Computed values

tetragonal Ba3SrB8S16 (space group P422) by r2SCAN meta-GGA → net magnetic moment 0.00 μB/atom
tetragonal magnesium metaphosphate (space group P4_32_12) by r²SCAN+rVV10 → static dielectric constant 4.6
double perovskite Sr2ZnTeO6 (space group I4/m) by r2SCAN meta-GGA → net magnetic moment 0.00 μB/atom
Sc2Zr3Si3 (space group P63/mcm) by r2SCAN meta-GGA → root-mean-square Fermi velocity 2.75 10⁵ m/s
tetragonal silver tetraiodomercurate (space group I-4) by an optimally tuned hybrid with spin-orbit coupling → theoretical band gap 2.66 eV; vs measured: Ag2HgI4 (I-4): band gap 2.45 eV (nanostructure, diffuse reflectance)
orthorhombic Ca3Au2Zn4Ga5 (space group Immm) by r2SCAN meta-GGA → formation energy -0.46 eV/atom
tetragonal Pd2HgZn (space group P4/mmm) by r2SCAN meta-GGA → net magnetic moment 0.00 μB/atom
Sb2S2BrCl (space group Pmn21) by HSE06+D3 → formation energy -0.55 eV/atom
tetragonal ZrZnGa2 (space group P4/mmm) by DFT (PBEsol) → theoretical band gap 0.00 eV
trigonal KBiCo2O6 (space group P312) by r²SCAN+rVV10 → net magnetic moment 0.00 μB/atom
Ca2TiSi3O10 (space group P-1) by HSE06 hybrid DFT → theoretical band gap 4.75 eV
hexagonal Ti2Mo (space group P6/mmm) by r2SCAN meta-GGA → formation energy 0.10 eV/atom
trigonal LiCd2BrCl4 (space group P-3m1) by r²SCAN, of the electrons alone, at long wavelengths → birefringence 0.139, refractive index 1.786
tetragonal BaZnSn3 (space group I4mm) by r2SCAN meta-GGA → phonon-limited resistivity at 300 K 21.7 μΩ cm
Na2TiSi4O11 (space group I4) by r2SCAN meta-GGA → formation energy -2.94 eV/atom
Li2BeF4 (space group Cmcm) by r²SCAN+rVV10 → volume 13.1 Å³/atom; vs measured: Li2BeF4 (R-3): volume 10.82 Å³/atom (diffraction)